Computed values

Crystal	Symmetry	System	measured	Method	Remark	Result
CrMoAs2I2	-	nanosheet	-	optB88-vdW	doubtful: the cells may differ in a second way, such as a distortion that only some of them made, so their differences needn't come from the stated change	net magnetic moment 0.45 μB per atom
rhombohedral Sb2SeTe2	R3m	nanosheet, 1 layer	-	PET-MAD-S 1.6+D3(BJ) (machine-learned potential)	-	formation energy -0.11 eV per atom
monoclinic ordered Si0.5Ge2.5N4	Pm	neutral Ge vacancy (site 4 of 5), 42-atom cell	-	r2SCAN+D3(BJ)	-	net spin moment of the cell 4 μB; largest spin moment on one atom 0.666 μB
orthorhombic Ta3CN2 (010) surface	Ama2	9.0 Å film	-	PBEsol	-	mean distance to the nearest neighbour 2.036 Å; distance between the film's outermost nuclei 8.026 Å; shortest distance between two atoms 1.951 Å
orthorhombic Ti2CuAl	Pmmm	neutral Cu-on-Al antisite defect, 32-atom cell	-	PBEsol	-	mean outward shift of the defect site's first shell of neighbours -0.021 Å; largest shift of a host atom 0.034 Å
monoclinic ordered In0.25Al0.75N	Cm	-	-	HSE06@PBE	-	theoretical smallest direct gap 3.483 eV
rhombohedral ordered In1.5Ga0.5O3	R3	-	-	PBE0+D3(BJ)-ATM	-	theoretical widest gap near the Fermi level 3.380 eV; theoretical gap between filled and empty levels 3.380 eV
Mo3Sb7	Im-3m	P substituting for Sb (7-fold site), 1 in 28	-	MACE-MPA-0 (machine-learned potential)	-	substitution energy -0.04 eV
rhombohedral CdCl2 (cadmium chloride)	R-3m	nanosheet, 3 layers	-	PET-MAD-S 1.6+D3(BJ) (machine-learned potential)	-	cleavage energy 0.24 J/m²
cubic LiPd2Cu (110) surface	Fm-3m	8.5 Å film	-	PBEsol	-	work function 4.36 eV
orthorhombic W2MoSi6 (001) surface	Immm	9.7 Å film	-	PET-OMat-S (machine-learned potential)	-	surface energy 2.58 J/m²
rhombohedral Sb	R-3m	-	volume 30.21 Å³/atom (299 K, diffraction)	PET-OMAD-S (machine-learned potential)	-	volume 29.8 Å³ per atom
tetragonal WGeSi (100) surface	I4mm	6.5 Å film	-	PBEsol	-	work function 4.91 eV
trigonal ordered Mg0.5Cd0.5Te (11-20) surface	P3m1	6.9 Å film	-	HSE06@PBE	-	theoretical band gap 2.92 eV
HfZrSe2Te2	C2/m	sheet, 1 layer	-	PBE	doubtful: it includes the strain energy of another functional's geometry	formation energy -1.10 eV per atom
α-sodium azide (100) surface	-	14.8 Å film	-	optB86b-vdW	-	theoretical smallest direct gap 4.106 eV